## Sn4SeTe3 (P4/mmm), -1.5% biaxial strain in the (001) plane
PET-OMat-S (machine-learned potential) results
energy relative to the unstrained cell: 5.010 meV/atom
mean in-plane stress, positive in tension: -1.759 GPa

## LiAlO2 (lithium aluminium oxide) (R-3m)
DFT-PBE results
theoretical smallest direct gap: 3.968 eV

## Ni2HgSi (P4/mmm)
DFT-PBE results
bulk modulus: 135 GPa

## SiGe3 (P3m1)
DFT-PBE results
volume: 23 Å³/atom

## Mo4SSe5Te2 (P3m1), P3m1 order with 4% unlike pairs
DFT-PBEsol results
theoretical smallest direct gap: 0.644 eV

## FeNi (Pm-3m), in the NiZn lattice
DFT (LDA) results
net moment: 1.7 μB/atom
experiment: unstrained Fe0.5Ni0.5 (alloy, Fm-3m): saturation moment per atom 1.65 μB (magnetisation)

## Sc3InAlN5 (Cm)
DFT-PBEsol results
density: 5.284 g/cm³
mean distance to the nearest neighbour: 2.159 Å
lattice constant a: 10.42 Å
lattice constant b: 3.137 Å
lattice constant c: 7.644 Å
β of the conventional cell: 119.3 °

## Ga2InScO6 (R3), uniaxially strained by -1% along [1-100]
SevenNet-0 (machine-learned potential) results
energy relative to the unstrained cell: 0.678 meV/atom
uniaxial stress, positive in tension: -1.925 GPa

## CdMg3O4 (Pm-3m), biaxially strained by -1% in the (111) plane
AM05 results
remark: doubtful
hole mass (harmonic mean over directions): 0.718 m_e

## L12 Fe3Pt (Pm-3m)
vdW-DF-cx results
net moment: 2.0 μB/atom
experiment: saturation moment per atom 2.24 μB (Cu3Au type, 0 K, ordered state)

## GeCrO3 (P-1)
DFT-r2SCAN results
theoretical gap between filled and empty bands at the mesh's k-points, which can be wider than the band gap (0 if under 0.1 eV): 1.06 eV

## NaSbTe2 (P3m1)
DFT-PBE results
remark: doubtful: it includes the strain energy of another functional's geometry
energy of formation: -0.3 eV/atom

## CrRb4S4 (P-43m)
DFT (LDA) results
hole mass (harmonic mean over directions): 2.398 m_e
largest spin moment on one atom: 1.782 μB

## CoZn4O5 (P3m1)
DFT (LDA) results
density of states within about 0.4 eV of the Fermi level: 0.436 states/eV per atom

## Mo3S4Se2, sheet
DFT-PBE results
mean distance to the nearest neighbour: 2.439 Å
height between the outermost atoms: 3.297 Å
lattice constant a: 3.227 Å
lattice constant b: 16.75 Å
mean distance from the Mo site to its 6 nearest neighbours: 2.456 Å

## HgCd2S3 (I-4m2), biaxially strained by -1% in the (001) plane
DFT-PBEsol results
energy relative to the unstrained cell: 0.767 meV/atom
mean in-plane stress, positive in tension: -0.456 GPa